Computed values

## AsN (arsenic nitride) (Cmc21), sheet, 2 ML
rev-vdW-DF2 results
electron affinity (EA): 3.58 eV

## BaMg2N2, (110) film, about 11 Å thick (on the ordered crystal's own axes), with Ca for the outermost Ba
r2SCAN results
electron affinity (EA): 3.24 eV

## SbPO4 (antimony(III) phosphate) (P21/m)
HSE06@PBE results
calculated band gap E_g: 5.46 eV

## rhombohedral tungsten disulphide, sheet, layer count 1
optB88-vdW results
ionization potential: 5.92 eV
measured: WS2 (R3m): ionisation energy 5.74 eV (film, 1 layer)

## ordered InSe0.5S0.5 (P3m1), sheet, 2 ML
revPBE+D3(BJ) results
ionization potential: 5.46 eV

## Ge4SnSiN8 (R3m), neutral Si-on-Ge antisite (6-fold site), 28-atom cell, from the pure elements
r2SCAN results
remark: doubtful: it includes the strain energy of another functional's geometry
energy of formation: -1.99 eV

## (100)-oriented ordered Sn0.5Ge0.5 surface (C2/m), 10.7 Å slab
PBEsol results
⟨d_NN⟩: 2.714 Å
slab thickness d between the centres of the outermost atoms: 9.777 Å
shortest nearest-neighbor distance: 2.535 Å

## zinc-blende CdSe (F-43m), (110) surface, 8.6 Å film
HSE06@PBE results
electron affinity (EA): 4.10 eV
measured: CdSe (wurtzite, P63mc): electron affinity 4.95 eV (300 K)

## ordered NiP0.5As0.5 (C2/m), neutral As on the P site, 32-atom host supercell, chemical potentials taken from the elemental phases
r2SCAN results
remark: doubtful: it includes the strain energy of another functional's geometry
energy of formation: 0.40 eV

## ordered Mg0.5Zn0.5S0.5Se0.5 (P3m1), substitutional Sb impurity at the S site (next to 4 Zn), site fraction 1/12
r2SCAN results
remark: doubtful: the moment doesn't fit the electron count, so bands are partly filled on this k-mesh
total spin moment m_s of the cell: 0.778 μB
maximum spin magnetic moment on a single atom: 0.154 μB

## TaNbW2S7O (Cm)
r2SCAN results
average nearest-neighbor distance around O (CN = 3): 2.072 Å
average nearest-neighbor distance around S (CN = 3): 2.439 Å

## Zr6MnTe2 (P-62m)
HSE06 results
calculated band gap E_g: 0.00 eV

## Na2Ga2Se3 (C2/m), substitutional S impurity at the Se site (site 1 of 2), site fraction 1/12
PBE+D3 results
remark: doubtful: it includes the strain energy of another functional's geometry
substitutional energy: -0.25 eV

## ordered Hf0.25Ti0.75O2 (Immm)
HSE06 results
calculated widest band gap in the vicinity of the Fermi level: 3.467 eV
calculated energy gap between occupied and unoccupied states: 3.467 eV

## PbF4 (lead tetrafluoride) (I4/mmm)
r2SCAN+D3(BJ) results
calculated E_g^dir: 2.905 eV

## ordered W0.5Mo0.5O3 (Amm2), sheet, layer count 1
rVV10 results
⟨d_NN⟩: 1.815 Å
thickness excluding van der Waals radii: 6.480 Å
a: 3.760 Å
b lattice parameter: 3.791 Å